Simulation summary

Task: estimate the r2SCAN+rVV10 result for MnTeS (R-3m).
Answer: volume per atom 22.1 A^3/atom

Task: estimate the r2SCAN result for iron monoaluminide (FeAl) (P4/mmm).
Answer: E_f -0.20 eV atom⁻¹
Experimentally, FeAl (Pm-3m) has a formation enthalpy of -50 kJ/mol, or -0.26 eV/atom (thermochemical measurement).